First-principles data

compound; symmetry; system; experiment; functional; remark; result
monoclinic Au1 P2 Sb1 Se6; C2; -; -; HSE06@PBE; -; calculated bandgap energy 1.6 eV
tetragonal Al2 Pt1 Rh1; P4/mmm; -; -; AM05; doubtful: it includes the strain energy of another functional's geometry; formation energy -1.0 eV atom⁻¹
orthorhombic Ge1 O8 Si2 Ti1; Immm; under biaxial strain of +2% in the (100) plane; -; PBEsol; -; electron band mass 0.93 m0
trigonal La2 O2 Se1; P-3m1; (10-10)-plane biaxial strain: +1%, cell clamped out of plane; -; PBEsol; -; calculated minimum direct energy gap 2.386 eV
SbVTe4; P63/mmc; -; -; optB86b-vdW; -; total magnetic moment per atom 0.2 Bohr magnetons per atom
ZrS2; -; sheet, +2% biaxial strain in its plane; -; PBE; -; calculated minimum direct energy gap 1.713 eV
cubic Au1 Zn3; Pm-3m; -; -; PBEsol; -; "stiffness matrix element C44 25.59 GPa; Poisson's ratio from the Hill-averaged bulk and shear moduli 0.402; polycrystalline longitudinal sound velocity 3.681 km s⁻¹; polycrystalline transverse sound velocity 1.490 km s⁻¹; θ_D from the mean sound velocity 205.5 K"
HgF; I4/mmm; -; -; rev-vdW-DF2; -; calculated minimum direct energy gap 2.279 eV
trigonal B2 In1 N2 P1; P3m1; -; -; r2SCAN; -; "mass per unit volume 4.864 g/cm^3; mean nearest-neighbour (NN) spacing 1.669 angstrom; cell parameter a 3.143 angstrom; cell length c 7.801 angstrom; In-site bond length averaged over the 3 nearest neighbours 2.082 angstrom"
body-centered cubic Mo; -; external pressure of 1.5 GPa; "Mo (Im-3m) at ambient pressure: density = 10.22 g/cm³ (at STP); Mo (body-centred cubic, Im-3m) at ambient pressure: a = 3.147 Å"; PBE; -; "cell parameter a 3.157 angstrom; mass per unit volume 10.13 g/cm^3; mean nearest-neighbour (NN) spacing 2.734 angstrom; minimum first-shell distance around Mo 2.734 angstrom; longest Mo–neighbour distance in the first coordination sphere 2.734 angstrom; dilatation ΔV/V -0.567 %"
hexagonal Pb1 Pt6 Si2; P-6; -; -; PET-OMat-S (machine-learned potential); -; "stiffness matrix element C11 152.2 GPa; stiffness matrix element C12 177.1 GPa; stiffness matrix element C13 136.1 GPa; stiffness matrix element C33 197.5 GPa; stiffness matrix element C44 25.43 GPa"
CsNaMnO2; Cccm; -; -; r2SCAN; -; largest on-site spin moment 4.330 Bohr magnetons
Bi2 Se4 Sn1; -; free-standing 2D crystal; -; r2SCAN+rVV10; doubtful; CBM depth below vacuum 4.9 eV
monoclinic Hf1 S1 Se1; C2/m; -; -; HSEsol; -; calculated bandgap energy 1.2 eV
rhombohedral Mg2 O6 Si1 Sn1; R3; -; -; r2SCAN; -; bulk modulus B_0 176 GPa
cubic LaCoO3; Pm-3m; external pressure of 7.5 GPa; -; WC; doubtful; largest on-site spin moment 1.320 Bohr magnetons